Calculated properties

HSE06@PBE run on GeBi2Sb2Se7 (space group P3m1, No. 156), under biaxial strain of +1% in the (0001) plane, other dimensions fixed (remark: doubtful: the step to a band edge, which was taken from another method's bands, may not hold here) finished: computed band gap = 0.36 eV
DFT (PBE) run on rutile NiF2 (remark: doubtful) finished: volume = 11.2 Å³/atom [measured: volume 11.11 Å³/atom (diffraction)]
DFT (PBEsol) run on 2H-CuInO2 (space group P63/mmc), -3.6% biaxial strain in the (0001) plane finished: energy relative to the unstrained cell = 23.70 meV/atom, mean in-plane stress, positive in tension = -7.639 GPa
HSE06@PBE run on GeO2 (space group P2_13, No. 198) finished: computed smallest direct gap = 5.197 eV [measured: GeO2 (rutile, P42/mnm): band gap 4.68 eV]
PET-OMat-S+D3(BJ) (machine-learned potential) run on ordered Ta0.5Nb0.5P (space group Imm2, No. 44) (remark: without LO-TO splitting) finished: highest zone-center phonon = 398 cm-1
PET-OMat-S (machine-learned potential) run on ordered NaSbTe0.5Se1.5 (space group Pm, No. 6), under biaxial strain of -3% in the (001) plane, other dimensions fixed finished: energy relative to the unstrained cell = 14.58 meV/atom, mean in-plane stress, positive in tension = -2.959 GPa
PET-OMat-S (machine-learned potential) run on MoSn3S8 (space group R-3m, No. 166) (remark: not the ground state) finished: bulk modulus = 33 GPa
hybrid DFT (HSE06) run on Mo2Se3Te (space group P3m1), +2.4% uniaxial strain along [11-20], other dimensions held finished: computed smallest direct gap = 1.375 eV [measured: Mo2Se3Te (alloy, P63/mmc): optical gap 1.42 eV (1 layer, photoluminescence peak)]
DFT (LDA) run on InNaS (space group P4/mmm, No. 123) finished: formation energy = -0.55 eV/atom
DFT (LDA) run on ordered Hf0.5Zr0.5S2 (space group Cmmm, No. 65) (remark: doubtful: it includes the strain energy of another functional's geometry) finished: formation energy = -1.58 eV/atom
DFT (PBE) run on rutile CoF2 (remark: not the ground state) finished: volume = 12.0 Å³/atom [measured: volume 11.69 Å³/atom (diffraction)]
DFT (PBEsol) run on ordered Cd0.5Zn0.5MoO4 (space group P2, No. 3), +1.6% (100) biaxial strain finished: computed smallest direct gap = 2.245 eV
DFT (PBE) run on In2GaAsSb2 (space group Imm2, No. 44), +2.25% strain along the [010] axis, no transverse cell relaxation finished: energy relative to the unstrained cell = 3.825 meV/atom, uniaxial stress, positive in tension = 1.710 GPa
DFT (PBEsol) run on NbW2Ge3Si3 (space group I4mm, No. 107), -1% (100) biaxial strain finished: computed band gap = 0.00 eV
DFT (PBEsol) run on HfV4C3 (space group P6_3/mmc, No. 194), pressurized to 5 GPa finished: density of states within about 0.4 eV of the Fermi level = 0.662 states/eV per atom
PW91 run on NaAg3Al (space group P6/mmm, No. 191) finished: density of states within about 0.2 eV of the Fermi level = 0.271 states/eV per atom
DFT (PBEsol) run on Mg2TiSiO6 (space group R3) finished: hole mass (harmonic mean over directions) = 1.704 m_e, shear modulus (Hill average) = 100.9 GPa, Young's modulus (Hill average) = 255.9 GPa, elastic constant C11 = 370.2 GPa, elastic constant C12 = 152.0 GPa
rev-vdW-DF2 run on Mg2CdGeO4 (space group P4mm, No. 99) finished: hole mass (harmonic mean over directions) = 1.346 m_e
DFT (PBEsol) run on GeMgO2 (space group P2_1/m, No. 11), at the lattice parameters of SnMgO2 finished: hole mass (harmonic mean over directions) = 1.069 m_e
DFT (PBEsol) run on TiMo2 (space group Fmmm, No. 69), +1.5% (010) biaxial strain finished: lattice constant a = 3.164 Å, lattice constant b = 4.449 Å, lattice constant c = 13.32 Å, density = 8.495 g/cm³, mean distance to the nearest neighbour = 2.708 Å, shortest distance from Ti to its first shell of neighbours = 2.730 Å
CHGNet 0.3.0 (machine-learned potential) run on Ba2LaAg5S6 (space group C2/m, No. 12), -2.4% (001) biaxial strain finished: volume = 24.1 Å³/atom [measured: unstrained Ba2LaAg5S6 (C2/m): volume 23.47 Å³/atom (diffraction)]
DFT (PBE) run on TiNbAl2 (space group R-3m, No. 166), at the lattice parameters of TiCoAl2 finished: density of states within about 0.2 eV of the Fermi level = 0.815 states/eV per atom, mean Fermi velocity = 3.386 10⁵ m/s, Drude plasma energy (mean over directions) = 4.723 eV, Drude plasma energy (in the basal plane) = 4.882 eV, Drude plasma energy (along c) = 4.388 eV, resistivity times mean free path, ρλ (mean over directions) = 9.347 10⁻¹⁶ Ω m²
PBE+rVV10L run on AuCuSn2 (space group Pmma, No. 51), under uniaxial strain of -3% in the [010] direction finished: density of states within about 0.2 eV of the Fermi level = 0.366 states/eV per atom
DFT (PBEsol) run on ordered Mg0.5Zn0.5Se (space group Cm, No. 8), +1.6% (100) biaxial strain finished: hole mass (harmonic mean over directions) = 0.409 m_e, energy relative to the unstrained cell = 3.111 meV/atom, mean in-plane stress, positive in tension = 1.333 GPa
DFT (PBEsol) run on ordered HgSe0.8Te0.2 (space group I-4m2, No. 119), under uniaxial strain of -2% in the [001] direction finished: lowest optical phonon at the zone centre (negative if imaginary) = 15.06 cm⁻¹
DFT (PBE) run on 2H-SiC (space group P6_3mc, No. 186) finished: energy relative to the R3m structure = 3.40 meV/atom
MACE-MPA-0 (machine-learned potential) run on Cd3Ga2O6 (space group R3m), -3% uniaxial strain along [11-20] finished: energy relative to the unstrained cell = 0.694 meV/atom, uniaxial stress, positive in tension = -0.506 GPa
RPBE run on BiSb (space group P63mc) (remark: doubtful) finished: density of states within about 0.2 eV of the Fermi level = 0.311 states/eV per atom
hybrid DFT (HSE06) run on Ru2Ge3 (space group P-4c2, No. 116) finished: computed smallest direct gap = 0.779 eV [measured: band gap 0.34 eV (high-temperature, thermal gap)]
MACE-MPA-0 (machine-learned potential) run on ordered In0.5Ga0.25Al0.25Sb (space group P-42m, No. 111) (remark: without LO-TO splitting) finished: highest zone-center phonon = 281 cm-1
DFT (PBEsol) run on Y2O3 (space group R-3c, No. 167) finished: energy relative to the Ia-3 structure = 50.68 meV/atom
DFT (r2SCAN) run on ordered W0.25Mo0.75S0.75Te1.25 (space group Pm, No. 6), +0.8% (001) biaxial strain finished: electron effective mass = 0.67 m_e